With r2SCAN, we obtain for IrRu₂Nb₃ [Cmmm, no. 65] a volume per atom of 15.8 Å3/atom.

Calculations on U₃RaK₄O₁₂ [R-3m, no. 166] with r2SCAN yield a volume per atom of 17.1 Å3/atom.

With r2SCAN, we obtain for Ga₆In₈Mg [R-3, no. 148] a volume per atom of 24.1 Å3/atom.

With r2SCAN, we obtain for Pm6BiO12 [R-3] a volume per atom of 15.3 Å3/atom.

With r2SCAN, we obtain for CrNbB₄ [P6/mmm, no. 191] a volume per atom of 8.6 Å3/atom.

Calculations on Zn₂Ca₂As₃ [C2/m, no. 12] with r2SCAN yield a volume per atom of 21.7 Å3/atom.

Calculations on Y4GeSbSe2 [P2/m] with r²SCAN+rVV10 yield a volume per atom of 25.8 Å3/atom.

Calculations on Ir₅CoHf₆ [P2/m, no. 10] with r2SCAN yield a volume per atom of 17.2 Å3/atom.

Calculations on Bi₄Y₇ [C2/m, no. 12] with r²SCAN+rVV10 yield a volume per atom of 30.1 Å3/atom.

With r2SCAN, we obtain for Ru₂NbTaLa [I-4m2, no. 119] a volume per atom of 20.9 Å3/atom.

With r2SCAN, we obtain for Pd31Si12 [P321] a volume per atom of 14.2 Å3/atom.

With r²SCAN+rVV10, we obtain for C₃₆H₂₀F₈N₄O₈ [P-1, no. 2] a volume per atom of 9.8 Å3/atom.

Calculations on Ga₃ZnCu₄Sc₂ [P-4m2, no. 115] with r2SCAN yield a volume per atom of 15.6 Å3/atom.

Calculations on AuAs [P4₂/mmc, no. 131] with r2SCAN yield a volume per atom of 24.2 Å3/atom.

Calculations on AcPb₂TlBr₈ [P2/m, no. 10] with r²SCAN+rVV10 yield a volume per atom of 38.3 Å3/atom.

With r2SCAN, we obtain for Hf2IrPd [Cmcm] a volume per atom of 18.3 Å3/atom.

Calculations on CuScSnTeSe2 [Cmcm] with r2SCAN yield a volume per atom of 24.1 Å3/atom.

Calculations on Ag₁₀Pd₂Ca [Fmmm, no. 69] with r2SCAN yield a volume per atom of 18.5 Å3/atom.

Calculations on KTe₆ [C2/c, no. 15] with r²SCAN+rVV10 yield a volume per atom of 34.7 Å3/atom.

With r2SCAN, we obtain for TiFe4Pd [F-43m] a volume per atom of 13.2 Å3/atom.

Experiment gives K3Mo2Br9 (P63/m) a volume of 30.41 Å³/atom (diffraction). With r²SCAN+U+rVV10, we obtain for K3Mo2Br9 [P63/m] a volume per atom of 31.3 Å3/atom.

With r2SCAN, we obtain for Ru₂CuO₆ [P321, no. 150] a volume per atom of 10.0 Å3/atom.

Experiment gives CuEr2KSe4 (Cmcm) a volume of 24.69 Å³/atom (diffraction). With r2SCAN, we obtain for CuEr₂KSe₄ [Cmcm, no. 63] a volume per atom of 25.0 Å3/atom.

Calculations on K₃MnO₄ (potassium manganate(V)) [I-42m, no. 121] with r²SCAN+U yield a volume per atom of 18.3 Å3/atom.